Simulation summary

formula & symmetry & functional & remark & result & measured \\
\hline
β-Si3N4 & P6_3/m, no. 176 & PBEsol+D3(BJ) & doubtful: it includes the strain energy of another functional's geometry & enthalpy of formation -1.34 eV per atom & formation enthalpy = -1.226 eV/atom (powder, 298.15 K, fluorine combustion calorimetry) \\
In2Ga2AlAs5 & Cm & PBEsol & - & V/N 24.8 Å3/atom & - \\